Calculated properties

## MgGeN2 (P3m1)
PET-OMAD-S (machine-learned potential) results
heat of formation: -0.49 eV/atom

## delta-Al$_3$Ni$_2$ (P-3m1), at 4 gigapascals
PBEsol results
ρ × λ parallel to the c axis: 18.39 10⁻¹⁶ Ω m²

## Mg$_3$S$_2$ (R32)
SevenNet-l3i5 (machine-learned potential) results
heat of formation: -0.68 eV/atom

## B2 rhodium aluminide (Pm-3m)
r2SCAN results
electron-phonon mass enhancement parameter λ: 0.116
mean free path of electrons at 300 K: 59.80 nm

## SrZnSbF (P4/nmm), constrained to the SrZnAsF lattice
PBEsol results
mean NN distance: 2.534 Å
Sb-site bond length averaged over the 4 nearest neighbours: 2.643 Å

## NbCuRhAl (P4mm)
r2SCAN results
theoretical density: 8.398 g/cm³
mean NN distance: 2.597 Å
unit-cell parameter a: 2.886 Å
cell parameter along the c axis: 6.800 Å
Cu-site bond length averaged over the 13 nearest neighbours: 2.756 Å

## Sr$_2$NCl (strontium nitride chloride) (R-3m)
LDA results
volume: 21.6 A^3/atom
observed: volume 22.81 Å³/atom (diffraction)

## B2PSb (P-4m2)
PBEsol results
theoretical band gap: 0.47 eV